DFT results

half-Heusler ZrCoBi, +1.5% axial strain in the [110] direction
functional: B3LYP
calculated bandgap energy: 1.83 eV

orthorhombic TiVO4 (space group Cmmm), -3% axial strain along [001] at fixed cross-section
functional: PBE
calculated bandgap energy: 0.00 eV

orthorhombic In3PAs2 (space group C2221)
functional: BLYP
calculated bandgap energy: 0.00 eV
experiment: In3PAs2 (alloy, F-43m): band gap 0.7 eV (0 K, transmission edge and photoluminescence)

monoclinic Mg2GeO2S2 (space group Cm)
functional: PBEsol
calculated bandgap energy: 1.04 eV

β-Ge3N4, (0001) in-plane biaxial strain of +1%
functional: PBE0@PBE
calculated bandgap energy: 3.93 eV

InBiGaAlSb4 (space group Aem2), -3% biaxial strain in the (100) plane
functional: MS2
calculated bandgap energy: 0.00 eV

orthorhombic In3GaTe2Se2 (space group F222), +2% axial strain in the [001] direction
functional: r2SCAN
calculated bandgap energy: 0.25 eV

rhombohedral Na2BiPO6 (space group R-3)
functional: HSE06
calculated bandgap energy: 1.60 eV